First-principles data

We ran DFT-PBEsol on Zr3TiNb2N6 in C2/m and found that its formation energy per atom is -1.65 eV/atom.
When CdZn4O5 in R3m (+2% biaxial strain in the (0001) plane) is calculated with DFT-r2SCAN, the min. optical phonon freq. at Γ (imag. as negative) is 39.21 cm-1.
We ran DFT-PBEsol on WZnAl2 in I-4m2 (+2% biaxial strain in the (001) plane) and found that its average DOS within approximately ±0.2 eV of the Fermi level is 0.143 states/eV per atom, its energy difference ΔE with respect to the unstrained lattice is 12.57 meV atom⁻¹ and its average in-plane normal stress (+ tensile, − compressive) is 6.707 GPa.
When LuScN2 in R3m is calculated with DFT-r2SCAN, the V/N is 12.3 Å³ per atom.
We ran BLYP on AgSn in Cmcm (remark: doubtful) and found that its mean magnitude of the group velocity on the Fermi surface is 9.917 10⁵ m/s.
We ran vdW-DF3-opt1 on ZrVNb2N4 in Pmm2 and found that its average DOS within approximately ±0.2 eV of the Fermi level is 0.462 states/eV per atom.
We ran r²SCAN+rVV10 on Al2NP in R3m (-2.4% biaxial strain in the (0001) plane) and found that its energy difference ΔE with respect to the unstrained lattice is 14.83 meV atom⁻¹ and its average in-plane normal stress (+ tensile, − compressive) is -6.372 GPa.
We ran DFT-PBEsol on Au2SnSTe2 in P3m1 and found that its min. optical phonon freq. at Γ (imag. as negative) is -75.95 cm-1.
We ran MS1 on Sc2HfZrN2O4 in C2 and found that its hole effective mass mh* harmonically averaged over directions is 0.979 m_0.
When LaAg2Al3 in P6/mmm is calculated with DFT-r2SCAN, the c33 is 181.0 GPa, the c44 is 59.21 GPa, the Poisson's ratio νH in the Hill approximation is 0.244, the longitudinal wave speed cL in a polycrystal is 5.220 km/s, the speed of sound (shear waves, polycrystal) is 3.038 km/s and the Debye temperature from elastic wave velocities is 371.0 K.
We ran DFT-HSE06 on GeO2 in Pna21 (-1% uniaxial strain along [100]) and found that its V/N is 16.1 Å³ per atom. In experiments on unstrained GeO2 (P42/mnm), the volume is 9.26 Å³/atom (diffraction).
When Al2Te5 in Cmc21 (-1% biaxial strain in the (001) plane) is calculated with PET-OMAD-S+D3(BJ) (machine-learned potential), the V/N is 28.4 Å³ per atom.
When Au4AgIn in C2/m is calculated with PET-OMAD-S (machine-learned potential), the V/N is 17.5 Å³ per atom.
We ran DFT-PBEsol on Sc3Y2N5 in Immm and found that its density ρ is 5.115 g/cm^3, its mean nearest-neighbor separation is 2.272 Å, its lattice parameter along the a axis is 3.260 Å, its unit cell dimension b is 4.654 Å, its cell length c is 16.38 Å and its average distance from the Y site to its 6 nearest neighbors is 2.368 Å.
When gallium oxide in R-3 is calculated with DFT-r2SCAN, the calculated bandgap is 3.43 eV. Experiment gives Ga2O3 (monoclinic, C2/m) a band gap of 4.9 eV.
When CaPb2Br5Cl in Cm is calculated with DFT-r2SCAN (remark: doubtful: it includes the strain energy of another functional's geometry), the ΔH_mix relative to CaPb2Br6 (C2/m) and CaPb2Cl6 (C2/m) is -2.000 meV atom⁻¹.
We ran Tersoff (force field) on GeSi7 in I-42m (+3% biaxial strain in the (001) plane) and found that its energy difference ΔE with respect to the unstrained lattice is 15.58 meV atom⁻¹ and its average in-plane normal stress (+ tensile, − compressive) is 3.999 GPa.
We ran HSE12s on Nb4AsP3 in C2 (-1.5% biaxial strain in the (001) plane) and found that its calculated bandgap is 0.00 eV.
We ran DFT-HSE06 on Mg3Zn4S5Se2 in R3m and found that its formation energy per atom is -1.15 eV/atom.
When Ag2Si in Immm is calculated with DFT (LDA) (remark: without LO-TO splitting), the top zone-centre optical mode is 179 cm-1.
We ran TASK on Ga3AlSb3As in Cm and found that its conduction-band effective mass is 0.06 m_0.
We ran DFT-PBEsol on Au4Si in I-42m (-3% uniaxial strain along [110]) and found that its calculated bandgap is 0.00 eV.
We ran DFT-PBEsol on Cs2AgBiCl6 double perovskite in Fm-3m (-1.6% biaxial strain in the (001) plane) and found that its calculated bandgap is 1.47 eV. When unstrained Cs2AgBiCl6 (Fm-3m) is measured, the optical gap is 2.61 eV (UV-vis absorption).
We ran LDA (VWN) on Hg5Cu in P4/mmm and found that its average DOS within approximately ±0.2 eV of the Fermi level is 0.335 states/eV per atom.